Within mBJ, akimotoite (MgSiO3) (R-3) (-0.75% uniaxial strain along [1-100]) is found to have a theoretical Eg (direct) of 8.315 eV. Measurements on unstrained MgSiO3 (enstatite, Pbca) find a band gap of 8.8 eV (300 K, normal-incidence specular reflectance).

Within PBEsol, HfGeO4 (P21212) is found to have a frequency of the lowest Γ-point optical mode (negative values denote imaginary frequencies) of 100.4 cm⁻¹, a mean high-frequency relative permittivity of 4.910, an average lattice thermal conductivity at 300 K of 5.227 W m-1 K-1, a lattice thermal conductivity (κxx + κyy + κzz)/3 at 300 K with one isotope per element of 5.256 W m-1 K-1 and a long-wavelength index of refraction (isotropic average) of 2.216.

Sc2Zr2CoNiZn2 (I4mm) was studied in PET-OMat-S (machine-learned potential), where its mean atomic volume equals 17.3 Å3/atom.

Within r²SCAN, tetragonal Ag2ZnSiTe4 (I-4) (remark: without LO-TO splitting) is found to have an ω_max(Γ) of 334 cm⁻¹.

Within GAM, TiIr (Cmmm) is found to have a mean atomic volume of 14.9 Å3/atom. Experimentally, TiIr (P4/mmm) has a volume of 14.74 Å³/atom (diffraction).

Within r²SCAN, Mg5Se2Te3 (I-4m2) is found to have a D_calc of 3.596 g/cm^3, a mean nearest-neighbor separation of 2.693 angstrom, a cell length a of 4.444 angstrom, a lattice parameter c of 30.98 angstrom and an average of the 4 shortest interatomic distances from the Se site of 2.609 angstrom.

triclinic ZnAl2Se3Te (P1) was studied in PBEsol (remark: doubtful), where its hole eff. mass (directional harmonic avg.) equals 0.360 m₀.

Within HSE06, monoclinic Li2ZnGeS2Se2 (C2) (remark: doubtful) is found to have a hole eff. mass (directional harmonic avg.) of 0.604 m₀.

Within PBEsol+DMFT, cubic ordered Zr0.75Ti0.25O2 (P-43m) is found to have a theoretical energy band gap of 4.80 eV.

Within PBEsol, orthorhombic CrReFeAl (Pmmm) (remark: doubtful: the cell and its end members may not have kept one structure) is found to have a mixing enthalpy with respect to Pmmm Cr2FeAl and Pmmm Re2FeAl of -5.401 meV/atom.

Within vdW-DF2, tetragonal B2PN (I-42d) is found to have a theoretical energy band gap of 2.87 eV.

cubic TaPtAl (F-43m) was studied in r2SCAN+SOC, where its mean atomic volume equals 18.3 Å3/atom.

rhombohedral ordered Ba0.5Sr0.5SeO4 (R-3) was studied in r²SCAN, where its cell length a equals 5.333 angstrom, its lattice parameter c equals 23.08 angstrom, its D_calc equals 4.477 g/cm^3 and its mean nearest-neighbor separation equals 1.829 angstrom.

Cd6Se3Te2S (P31m) was studied in LDA, where its hole eff. mass (directional harmonic avg.) equals 0.150 m₀, its shear modulus (VRH average) equals 15.89 GPa, its isotropic Young's modulus in the Voigt–Reuss–Hill (VRH) scheme equals 43.34 GPa, its highest zone-center phonon frequency of the computed cell equals 279.0 cm⁻¹, its Poisson's ratio νH in the Hill approximation equals 0.364 and its isotropic aggregate VP equals 3.593 km s⁻¹.

Within r²SCAN, tetragonal W4AlGe (I422) is found to have a frequency of the lowest Γ-point optical mode (negative values denote imaginary frequencies) of 95.06 cm⁻¹.

Within r²SCAN, 27R-SiC (+1% uniaxial strain along [0001]) is found to have a frequency of the lowest Γ-point optical mode (negative values denote imaginary frequencies) of 102.7 cm⁻¹, a mean high-frequency relative permittivity of 6.643, a long-wavelength index of refraction (isotropic average) of 2.577 and a signed birefringence (nε − nω) of 0.061. Experiment gives unstrained SiC (moissanite, P63mc) a size of the birefringence of 0.043 (synthetic). Experiment gives unstrained SiC (trigonal) a refractive index of 2.654 (293 K). Experiment gives unstrained SiC (α) an electronic permittivity of 6.7 (from n squared).

Within r²SCAN, SrSnO3 (Cmcm) is found to have a frequency of the lowest Γ-point optical mode (negative values denote imaginary frequencies) of 93.49 cm⁻¹, a mean high-frequency relative permittivity of 3.939 and a long-wavelength index of refraction (isotropic average) of 1.985.

Within r²SCAN, tetragonal YGe2TaO8 (I-4m2) is found to have an electron effective mass m* of 1.78 m₀.

monoclinic In2AsAlSb4 (Pm) was studied in PBEsol (remark: without LO-TO splitting), where its ω_max(Γ) equals 313 cm⁻¹.

Within LDA, tetragonal LaBiO4 (I41/a) is found to have a theoretical Eg (direct) of 1.161 eV.

Within HSE06, tetragonal MgCu2SnTe4 (I-42m) is found to have a theoretical energy band gap of 0.98 eV.

Within mBJ, rhombohedral ordered Mg0.4Cd0.2Zn0.4Te (R3m) is found to have a theoretical Eg (direct) of 2.223 eV.

monoclinic Rb2AuCuS2 (C2/m) was studied in SOGGA11, where its frequency of the lowest Γ-point optical mode (negative values denote imaginary frequencies) equals 28.63 cm⁻¹.

trigonal NaLi2ScP2 (P-3m1) was studied in PET-OMat-S+D3(BJ) (machine-learned potential), where its stiffness matrix element C44 equals 58.49 GPa, its Poisson's ratio νH in the Hill approximation equals 0.132, its isotropic aggregate VP equals 6.847 km s⁻¹, its S-wave velocity of the polycrystalline material equals 4.459 km s⁻¹ and its ΘD (elastic) equals 585.2 K.